Simulation summary

Crystal	Space group	Case	experiment	Theory	Remark	Result
Li4NpO5	I4/m	-	-	DFT-HSE06	-	calculated least direct gap 4.27 eV; density 5.88 g/cm³; energy above competing phases -17 meV/atom
Y3Ir3Al	Cmcm	(041) slab	-	DFT-r2SCAN	-	surface energy 1.47 J/m2
RbGaTe2	I4/mcm	-	-	r²SCAN+rVV10	-	bulk modulus 22 GPa
Pd5Se4	P21/c	-	-	DFT-r2SCAN	with most of the surface rearranged	elongation of the equilibrium shape 1.06; flatness of the equilibrium shape 1.502; share of the equilibrium shape on its main form of face 22 %; mean surface energy of the equilibrium shape 0.69 J/m²; formation energy of a 5 nm particle -0.220 eV per atom; sphericity of the equilibrium shape 0.91
HgInAsSe	R3m	-	-	the study of doping limits (r²SCAN+rVV10, against HSE06's band edges)	-	p-type doping limit above the valence-band top 0.77 eV
HoAu2Zn9	I41/amd	(001) surface	-	DFT-r2SCAN	-	work function 4.36 eV
Pt3CuZn4	I4/mmm	(114) slab	-	DFT-r2SCAN	-	surface energy 1.35 J/m2
orthorhombic MgGeN2	Pna2_1	-	MgGeN2 (Pna21): band gap 4.28 eV (film, optical transmittance)	DFT-HSE06	-	calculated least direct gap 4.18 eV; calculated band gap with spin-orbit coupling 4.18 eV
CaBeO2	P3_121	(02-21) slab	-	DFT-r2SCAN	-	surface energy 1.42 J/m2
olivine-type CaCoGeO4	-	-	-	r²SCAN+U	-	formation energy -2.24 eV/atom
La3Ni2B2N3	I4/mmm	(001) slab, nonmagnetic calculation	-	DFT-r2SCAN	-	surface energy 0.94 J/m2
K8Li8Pb7AlF48	C2	-	-	PBE0	the magnetic order is undecided	net magnetic moment 0.01 μB/atom
Sm16OsZn7Sb32	I-42m	-	-	r²SCAN+rVV10	-	shear modulus 35 GPa; Young's modulus 89 GPa
perovskite CaZrS3	Pnma	-	-	r²SCAN+rVV10	-	formation energy -2.06 eV/atom
V3GeN	Cmcm	(130) slab	-	BEEF-vdW, on RPBE's structures	-	adsorption energy of H by BEEF-vdW -0.59 eV
Pt	-	(211) slab	Pt (Fm-3m): mean surface energy 2.28 J/m² (solid at melting point)	r²SCAN+rVV10	-	surface energy 2.31 J/m2
SrTe3O8	P4_2/m	(110) slab	-	r²SCAN+rVV10	-	semilocal electron affinity 1.86 eV; semilocal ionisation energy 5.05 eV
chalcopyrite CdSiAs2	I-42d	-	-	r²SCAN, without spin-orbit coupling, over all directions	-	mean electron effective mass 0.09 m_e
AgTa2Te4	C2/m	-	-	DFT-HSE06	-	calculated band gap 0.00 eV
NaIn3As2Se2	P-4m2	-	-	DD-r²SCANH with spin-orbit coupling	-	calculated band gap 1.21 eV
La3BiO6	Ia-3	-	-	DFT-r2SCAN	-	volume 18.1 Å³/atom
ZrTe5	Cmcm	-	density 6.079 g/cm³ (298 K, pycnometry)	r²SCAN+D4	-	density 5.87 g/cm³; energy above competing phases -25 meV/atom; states at Fermi level 0.02 per eV per atom
SbTeSe	C2/m	-	-	DFT-HSE06	-	calculated band gap 0.00 eV
La7Cu16NiO32	P1	-	-	r²SCANh	the magnetic order is undecided	net magnetic moment 0.09 μB/atom